Q: What does AM05 give for Fe2CoPd in P4/mmm?
A: The net magnetic moment μ is 1.9 μB/atom.

Task: estimate the LDA result for Co in Fm-3m, #225.
Answer: net magnetic moment μ 1.6 μB/atom
In the lab, it shows a saturation moment per atom of 1.7 μB (fcc, approximate value).

Q: What does LDA give for a 2D sheet of ZnCo3Br8?
A: The net magnetic moment μ is 0.8 μB/atom.

Task: estimate the PBEsol result for a thin film exposing the (001) face of MgFe2O3 (about 13 Å thick, with Ni for the outermost Fe) (remark: doubtful).
Answer: net magnetic moment μ 0.9 μB/atom

Task: estimate the PBE result for alpha-Sr2VO4(0 0 1) (19.1 Å film).
Answer: net magnetic moment μ 0.1 μB/atom

Task: estimate the r²SCAN result for CoCuAl(1 1 0) in F-43m, #216 (5.9 Å film).
Answer: net magnetic moment μ 0.5 μB/atom

Task: estimate the r2SCAN+rVV10 result for a 2D sheet of VOCl in Pmmn, #59 (2 layers).
Answer: net magnetic moment μ 0.7 μB/atom

Task: estimate the PBE result for the (111) surface of L12 Pd3Fe in Pm-3m (8.8 Å film).
Answer: net magnetic moment μ 1.1 μB/atom

Task: estimate the PBEsol result for FePdNi2(1 0 0) in I4/mmm, #139 (7.3 Å film).
Answer: net magnetic moment μ 1.2 μB/atom

Task: estimate the PBEsol result for TiCoGe in P-62m, #189.
Answer: net magnetic moment μ 0.1 μB/atom

Q: What does r²SCAN give for TiBiFeRuO6 in R3, #146?
A: The net magnetic moment μ is 0.5 μB/atom.

Q: What does PW91 give for a thin film exposing the (110) face of NiFe (about 9 Å thick ({100} on the underlying cubic axes), with Mn for the outermost Fe)?
A: The net magnetic moment μ is 1.9 μB/atom.

Task: estimate the PBEsol result for a thin film exposing the (110) face of TiFeSb (about 8 Å thick).
Answer: net magnetic moment μ 0.3 μB/atom

Task: estimate the PBEsol result for Ni(1 1 0) in Fm-3m, #225 (7.3 Å film).
Answer: net magnetic moment μ 0.7 μB/atom

Q: What does PBEsol give for RhCo in P-6m2, #187?
A: The net magnetic moment μ is 1.2 μB/atom.

Q: What does vdW-DF-cx give for Ge2WCrTe6 in R3, #146?
A: The net magnetic moment μ is 0.3 μB/atom.

Q: What does LDA give for a thin film exposing the (11-20) face of NiCu (about 7 Å thick ({110} on the underlying cubic axes), with Ag for the outermost Cu)?
A: The net magnetic moment μ is 0.2 μB/atom.

Task: estimate the PBEsol result for IrCo3Ru2(10-10) in P-3m1, #164 (9.1 Å film).
Answer: net magnetic moment μ 0.8 μB/atom

Task: estimate the r²SCAN result for MnPdSi in P-62m, #189.
Answer: net magnetic moment μ 1.1 μB/atom

Q: What does PBE give for TiCoCu2(1 1 0) in Pmmm, #47 (6.5 Å film) (remark: doubtful)?
A: The net magnetic moment μ is 0.2 μB/atom.

Task: estimate the PBEsol result for MnBi(10-10) in P6_3/mmc, #194 (3.7 Å film).
Answer: net magnetic moment μ 1.8 μB/atom

Task: estimate the PBE result for FeB-type MnB in Pnma.
Answer: net magnetic moment μ 0.9 μB/atom
Experimentally, MnB (Pnma) has a saturation moment per atom of 0.96 μB (extrapolated to 0 K).

Task: estimate the r2SCAN+rVV10 result for CoC2N2S2 in C2/m.
Answer: net magnetic moment μ 0.3 μB/atom

Task: estimate the vdW-DF2 result for rutile VO2 in P42/mnm.
Answer: net magnetic moment μ 0.3 μB/atom

Q: What does PBEsol give for CrTaO4(1 0 0) in Pmn2_1, #31 (6.1 Å film)?
A: The net magnetic moment μ is 0.5 μB/atom.

Q: What does rSCAN give for B2 BeCo(1 1 0) (10.9 Å film)?
A: The net magnetic moment μ is 0.3 μB/atom.

Task: estimate the WC result for a 2D sheet of V2F3Br3.
Answer: net magnetic moment μ 0.5 μB/atom

Q: What does PBE+D2 give for inverse Heusler Mn2CoAl(1 1 0) in F-43m, #216 (8.0 Å film) (remark: doubtful)?
A: The net magnetic moment μ is 1.0 μB/atom.

Q: What does PBE give for MnFe2(0 0 1) in Fmmm, #69 (18.1 Å film)?
A: The net magnetic moment μ is 1.8 μB/atom.

Q: What does r²SCAN give for L12 Fe3Pt in Pm-3m?
A: The net magnetic moment μ is 2.3 μB/atom.
Experimentally, Fe0.75Pt0.25 (alloy, Fm-3m) has a saturation moment per atom of 2.02 μB (experiment).

Q: What does r²SCAN give for a thin film exposing the (11-20) face of TaN (about 7 Å thick, with V for the outermost Ta)?
A: The net magnetic moment μ is 0.4 μB/atom.

Task: estimate the LDA result for TiTaRuCo in P4mm.
Answer: net magnetic moment μ 0.0 μB/atom